Calculated properties

NiGe (nickel germanide) (#141) was studied in GAM, where its volume equals 12.6 Å³/atom. As measured, NiGe (Pnma) has a volume of 13.40 Å³/atom (diffraction).

Ge2MoSi2Ti (#38) was studied in r²SCAN+SOC, where its theoretical band gap equals 0.00 eV.

Within PBEsol, BiInO6Sr2 (#12) is found to have a formation energy of -1.99 eV/atom.

calcite calcium carbonate (P = 16 GPa) was studied in HSE06, where its volume equals 10.7 Å³/atom. When CaCO3 (R-3c) at ambient pressure is measured, the volume is 12.26 Å³/atom (diffraction).

Within PET-OMAD-S (machine-learned potential), PbSn2Te3 (P-3m1) is found to have a shear modulus (Hill average) of 21.60 GPa, a Young's modulus (Hill average) of 55.42 GPa, an elastic constant C11 of 71.27 GPa, an elastic constant C12 of 19.67 GPa, an elastic constant C13 of 36.54 GPa and an elastic constant C33 of 55.29 GPa.

Pb4SSe2Te (#8) was studied in HSE06, where its volume equals 29.9 Å³/atom.

Within PBEsol, InPd7 (#139) (uniaxially strained by +2% along [100]) is found to have a density of states within about 0.2 eV of the Fermi level of 1.268 states/eV per atom, an energy relative to the unstrained cell of 1.358 meV/atom and a uniaxial stress, positive in tension of 1.503 GPa.

AuCoS2 (#166) was studied in HSE06 (remark: without LO-TO splitting), where its highest zone-center phonon frequency equals 459 cm-1.

Zr2GaP (R-3m) was studied in HSE06, where its volume equals 19.2 Å³/atom.

GeSbScTe4 (#160) was studied in LDA (remark: without LO-TO splitting), where its highest zone-center phonon frequency equals 244 cm-1.

AlAsGa2Sb2 (#44) was studied in WC, where its formation energy equals -0.21 eV/atom.

cubic gallium antimonide was studied in PET-OMAD-S (machine-learned potential), where its mean lattice thermal conductivity at 300 K equals 28.18 W/(m K) and its mean lattice thermal conductivity at 300 K with a single isotope of each element equals 28.84 W/(m K). Experiment gives GaSb (F-43m) a thermal conductivity of 0.32 W/(cm K), or 32 W/(m K) (zincblende, single crystal, 300 K).

Ag2GeS2Te (#36) was studied in PET-MAD-S 1.6 (machine-learned potential) (remark: without LO-TO splitting), where its highest zone-center phonon frequency equals 377 cm-1.

hexagonal gallium(III) sulfide (#169) ((11-20) plane strained biaxially by +2%) was studied in r2SCAN, where its theoretical band gap equals 2.18 eV. In the lab, unstrained Ga2S3 (α) shows a band gap of 3.42 eV (77 K, transmission and reflectivity).

SSe2SnTeZn3 (#8) was studied in r2SCAN, where its theoretical smallest direct gap equals 1.798 eV.

MoZn (P21/m) was studied in r²SCAN-L, where its density of states within about 0.2 eV of the Fermi level equals 0.441 states/eV per atom and its mean Fermi velocity equals 4.181 10⁵ m/s.

Within PBEsol, CdCu2O4Si (#12) (cell parameters taken from Cu2ZnSiO4) (remark: without LO-TO splitting) is found to have a highest zone-center phonon frequency of 822 cm-1.

Within HISS, CrNb3 (#71) is found to have a volume of 16.3 Å³/atom.

Within MACE-MPA-0 (machine-learned potential), Br4K2NaTl (#65) is found to have a formation energy of -1.61 eV/atom.

CuIrLa (#187) was studied in GAM (remark: doubtful: it relaxed to a cell whose proportions differ from the given one's by over 8%), where its lowest optical phonon at the zone centre (negative if imaginary) equals 88.00 cm⁻¹.

Within HISS, B2CrRe (#38) is found to have a density of states within about 0.2 eV of the Fermi level of 0.366 states/eV per atom, a mean Fermi velocity of 6.157 10⁵ m/s, a shear modulus (Hill average) of 224.2 GPa, a Young's modulus (Hill average) of 560.8 GPa, a Poisson's ratio (Hill average) of 0.251 and a longitudinal speed of sound in a polycrystal of 7.450 km/s.

Within r2SCAN, MgScIrPt (P4mm) is found to have a resistivity times mean free path, ρλ (along c) of 20.55 10⁻¹⁶ Ω m².

AgSeTl (#62) was studied in PBEsol (remark: without LO-TO splitting), where its highest zone-center phonon frequency equals 161 cm-1.

Zr2NbIr2 (Immm) (on the lattice of Zr2NbCo2) was studied in HSE06 (remark: without LO-TO splitting), where its highest zone-center phonon frequency equals 327 cm-1.